First-principles data

formula; symmetry; case; functional; remark; result; lab value
FrRbAg₂Te₂; C2/m, #12; -; r2SCAN+rVV10; -; average volume per atom 36 A^3/atom; -
Ti3MgC; Pm-3m; on the lattice of Ti3AlC; r2SCAN meta-GGA; -; electronic density of states near the Fermi level (within about 0.2 eV) 0.518 states/eV per atom; -
K₃LuV₂O₈; P3̄m1, #164; -; DD-r2SCANH; -; calculated VBM–CBM gap 6.6 eV; -
RhPdCuAl; F-43m; at 6 GPa; r2SCAN meta-GGA; -; "cell parameter a 5.899 Å; crystal density 9.700 g cm⁻³; average nearest-neighbour interatomic distance 2.555 Å; minimum distance from Cu to its nearest neighbors 2.555 Å; longest Cu–X distance (X = first-shell neighbor) 2.555 Å; dilatation ΔV/V -2.824 %"; -
YCuP₂; I4̄m2, #119; -; r2SCAN-L; -; average volume per atom 18 A^3/atom; YCuP2 (Cmme): volume = 17.13 Å³/atom (diffraction)
TiFeO₃; Amm2, #38; -; HSE06 hybrid DFT; -; ΔH_f -2.5 eV/atom; TiFeO3 (ilmenite, R-3): formation enthalpy = -1236.6 kJ/mol (298 K)
BaAu2GeSe4; I222; -; r2SCAN meta-GGA; -; reciprocal of the direction-averaged inverse hole effective mass 0.502 m_0; -
ZrSi₂C₃; Imm2, #44; +3% uniaxial strain along [010]; HSE06 hybrid DFT; -; calculated VBM–CBM gap 1.0 eV; -
hexagonal nickel nitride; -; +1.2% biaxial strain in the (10-10) plane; BLYP; -; electronic density of states near the Fermi level (within about 0.2 eV) 0.602 states/eV per atom; -
lanthanum yttrium oxide; P3̄m1, #164; at 5 GPa; GW (G0W0@r2SCAN); -; calculated VBM–CBM gap 5.5 eV; -
ScInN₂; R3̄m, #166; +0.75% biaxial strain in the (0001) plane; HSE06 hybrid DFT; -; calculated smallest valence-to-conduction band gap at the same k-point 2.633 eV; -
Cs₂SeF₂Br₄; I4/mmm, #139; -; r2SCAN meta-GGA; -; "average ε_∞ 3.289; direction-averaged n(0) 1.814; double refraction (n_e − n_o) -0.334"; -
BaSrAgGe; R3m, #160; -; r2SCAN+SOC; -; average volume per atom 39 A^3/atom; -
Sr₂AuP; Fm3̄m, #225; -; r2SCAN meta-GGA; without LO-TO splitting; highest optical phonon frequency at Γ 152 cm-1; -
Sc₂Ru₂Al; Immm, #71; -; HSE06 hybrid DFT; -; lowest ω_opt(Γ) (< 0 if imaginary) 117.3 cm-1; -
AlHCl; I4/mmm, #139; on the lattice of InHCl; GGA-PBEsol; -; "lowest ω_opt(Γ) (< 0 if imaginary) -28.47 cm-1; average ε_∞ 4.402; direction-averaged n(0) 2.098; double refraction (n_e − n_o) -0.409"; -
Hf2ZrTiN4; Cmmm; -; HSE06 hybrid DFT; doubtful: the k-mesh, or the interpolation on it, may be too coarse; electronic density of states near the Fermi level (within about 0.2 eV) 0.238 states/eV per atom; -
CoPt₃; C2/m, #12; +2.4% biaxial strain in the (001) plane; HSE06 hybrid DFT; -; "electronic density of states near the Fermi level (within about 0.2 eV) 0.459 states/eV per atom; near-E_F spin polarization -37.72 %; maximum site-projected spin moment 2.496 Bohr magnetons; total energy per atom referenced to zero strain 16.12 meV per atom; mean biaxial stress (tension positive) 7.066 GPa"; unstrained CoPt3 (Cu3Au type, Pm-3m): ordered moment = 1.64 μB (for Co, atomically ordered)
Mg₆NPAs₂; Fm3̄m, #225; -; GGA-PBEsol; -; bulk modulus B_0 71 GPa; -
Mg₂Cd₂SSe₃; P3m1, #156; +1% biaxial strain in the (11-20) plane; r2SCAN meta-GGA; -; average volume per atom 27 A^3/atom; -
Na₂HgSnSe₂S₂; C2, #5; -; r2SCAN meta-GGA; -; ΔH_f -0.8 eV/atom; -
Y4RuAg3; P4/mmm; -; r2SCAN-L; -; average volume per atom 23 A^3/atom; -
LSO; I4₁/amd, #141; -; mBEEF; -; average volume per atom 14 A^3/atom; Lu2SiO5 (C2/c): volume = 12.84 Å³/atom (293 K, diffraction)
CaAl2Si2-type BaCd₂As₂; P3̄m1, #164; at 2 GPa; GGA-PBEsol; -; average volume per atom 26 A^3/atom; -
ZnGaSn; Fmmm, #69; -; r2SCAN meta-GGA; -; ΔH_f 0.2 eV/atom; -
vanadium ditelluride; P3̄m1, #164; -; LDA (VWN); -; net spin moment 0.4 μ_B/atom; -
Cu₃Ni; Pmm2, #25; -; revTPSS; -; "electronic density of states near the Fermi level (within about 0.2 eV) 0.532 states/eV per atom; average v_F 4.526 10⁵ m/s"; -
Ge₅Si₂C; Cmm2, #35; at 4 GPa; PET-OMat-S (machine-learned potential); without LO-TO splitting; highest optical phonon frequency at Γ 610 cm-1; -
SrZnS₂O₈; P3̄m1, #164; -; MACE-MPA-0 (machine-learned potential); -; ΔH_f -1.9 eV/atom; -
silicon carbide; P6̄m2, #187; at 1 GPa; r2SCAN+rVV10; -; "cell parameter a 3.075 Å; cell length c 6.632 Å; crystal density 2.452 g cm⁻³; average nearest-neighbour interatomic distance 1.775 Å; minimum distance from Si to its nearest neighbors 1.775 Å; longest Si–X distance (X = first-shell neighbor) 1.775 Å"; SiC (moissanite (hexagonal), P63mc) at ambient pressure: density = 3.2 g/cm³
SrMoSe₄; I4₁/a, #88; -; r2SCAN meta-GGA; -; calculated VBM–CBM gap 0.5 eV; -
Ag₂LaCu; F4̄3m, #216; -; DFT-LDA; -; "electronic density of states near the Fermi level (within about 0.2 eV) 0.593 states/eV per atom; average v_F 4.612 10⁵ m/s"; -